DFT results

* (010)-oriented monoclinic Sr4O3F2 surface (#12), 7.2 Å thick layer: HSEsol valence band maximum below the vacuum level 4.28 eV
* (100)-oriented monoclinic Ta2Nb4CN5 surface (#12), 5.6 Å thick layer: r2SCAN average nearest-neighbor distance 2.110 angstrom, distance between the top and bottom atomic planes of the slab 4.082 angstrom, smallest interatomic separation 2.006 angstrom
* (110)-oriented tetragonal CoPtNi2Al4 surface (#99), 8.1 Å thick layer: PBEsol surface energy σ 1.75 J/m²
* triclinic Sr2V2O7 (#2), neutral interstitial Sr, supercell of 44 atoms: PBEsol total spin magnetic moment of the cell 2 Bohr magnetons, largest on-site spin moment 0.536 Bohr magnetons
* hexagonal V3S4 (#176), substitutional I on the S site (4-fold site), sublattice concentration 1/16: r2SCAN DOS within ~0.4 eV of EF 0.460 states/eV per atom
* trigonal HfTaS2Te2 (#156): PBEsol DOS within ~0.4 eV of EF 0.467 states/eV per atom
* rhombohedral Li4Pt3Si (#155), substitutional Sn on the Si site, sublattice concentration 1/4: PBEsol substitutional energy 1.50 eV
* PbMn2Br6 (C2/m), sheet, 1 layer: r2SCAN+D3(BJ) average nearest-neighbor distance 2.726 angstrom, distance between the outermost atomic planes 3.327 angstrom, cell parameter a 3.973 angstrom, cell length b 21.30 angstrom
* tetragonal Ti4CoZn3 (#123): PBEsol frequency of the lowest Γ-point optical mode (negative values denote imaginary frequencies) 70.11 1/cm
* orthorhombic Rh2CoCu2Al5 (#38): EV93 DOS within ~0.2 eV of EF 0.372 states/eV per atom, spin polarization near EF 4.46 %, largest on-site spin moment 0.550 Bohr magnetons
* (110)-oriented tetragonal Ca3CuN2O surface (#123), 9.8 Å thick layer: r2SCAN+rVV10 surface energy σ 0.88 J/m²
* NbVO5 (Pnma), P substituting for O (site 4 of 4), 1 in 20: GW (G0W0@r2SCAN) calculated largest gap near EF 1.895 eV, calculated energy separation between the highest filled and lowest empty states 1.895 eV
* (110)-oriented cubic NbRuNiAl surface (#216), 6.4 Å thick layer: PBEsol surface energy σ 2.10 J/m²
* monoclinic CrAl5 (#15), substitutional Mo on the Cr site, sublattice concentration 1/6: MS-B86bl (remark: doubtful: it includes the strain energy of another functional's geometry) substitutional energy -1.08 eV
* tetragonal TiNb2Cu (#99), neutral Ti antisite on the Nb site (next to 2 Cu, 8 Nb and 4 Ti), 32-atom supercell, referenced to the pure elements: PBEsol E_f 0.14 eV
* WIr, (110) surface slab, ~8 Å slab cut parallel to {100} of the cubic parent structure, with Co occupying the outermost Ir sites: mBEEF DOS within ~0.2 eV of EF 0.743 states/eV per atom, spin polarization near EF -18.73 %, largest on-site spin moment 1.615 Bohr magnetons
* orthorhombic K2NaLiAg4I8 (#16): PBE0 median optical transition energy 8.126 eV
* ErOs2Si2 (I4/mmm), (100) surface, 6.2 Å film: r2SCAN vacuum work function 4.41 eV
* tetragonal Mg2GeO4 (#141), substitutional Ti on the Mg site, sublattice concentration 1/8: MS-B86bl (remark: doubtful: the moment doesn't fit the electron count, so bands are partly filled on this k-mesh) total spin magnetic moment of the cell 1.271 Bohr magnetons, largest on-site spin moment 1.158 Bohr magnetons
* InNbO4 (P2/c), Pd substituting for In, 1 in 4: HSE06 calculated largest gap near EF 1.647 eV, calculated energy separation between the highest filled and lowest empty states 1.647 eV, total spin magnetic moment of the cell 1 Bohr magnetons, largest on-site spin moment 0.628 Bohr magnetons
* cubic ScHfIrCo (#216), neutral Ir antisite on the Hf site, 32-atom supercell, referenced to the pure elements: optPBE-vdW (remark: doubtful: it includes the strain energy of another functional's geometry) E_f 1.71 eV
* RuWO5 (Amm2), (110) surface, 5.4 Å film: HSE06 calculated band gap 1.26 eV
* Ag2Te2Se (C2/m), (100) surface, 10.4 Å film: r2SCAN DOS within ~0.2 eV of EF 0.379 states/eV per atom
* (100)-oriented tetragonal Co2PdNi surface (#119), 3.6 Å thick layer: BLYP net magnetic moment μ 1.19 μB per atom
* rhombohedral Y6ScGaN8 (#166), neutral H interstitial, supercell of 48 atoms: HSE06 calculated largest gap near EF 1.254 eV, calculated energy separation between the highest filled and lowest empty states 0.000 eV
* trigonal Bi4As2S3 (#164), neutral vacant S site (3-fold site), 36-atom supercell, referenced to the pure elements: SevenNet-l3i5+D3(BJ) (machine-learned potential) E_f 1.27 eV
* CaPd2Sn (Pmmn), (100) surface, 11.4 Å film: r2SCAN+D3(BJ) vacuum work function 3.54 eV
* orthorhombic ZrO2 (#29), substitutional H on the O site (4-fold site), doped with 6.25% hydrogen: LDA (remark: doubtful: the moment doesn't fit the electron count, so bands are partly filled on this k-mesh) calculated largest gap near EF 3.050 eV, calculated energy separation between the highest filled and lowest empty states 0.000 eV [measured: undoped ZrO2 (phase not stated): band gap 5.6 eV]
* cubic RbKNaSb (#216): TASK hole effective mass (harmonic mean over directions) 0.683 m_e
* K2ZnF4 (I4/mmm): PBEsol average volume per atom 15.3 Å³/atom [measured: volume 15.42 Å³/atom (diffraction)]
* PtAu (P63/mmc), (10-10) surface, 9.7 Å film: PET-OMAD-S (machine-learned potential) surface energy σ 1.15 J/m²
* Rb2KTa3O9 (P3m1): MACE-MPA-0 (machine-learned potential) E_f -2.75 eV/atom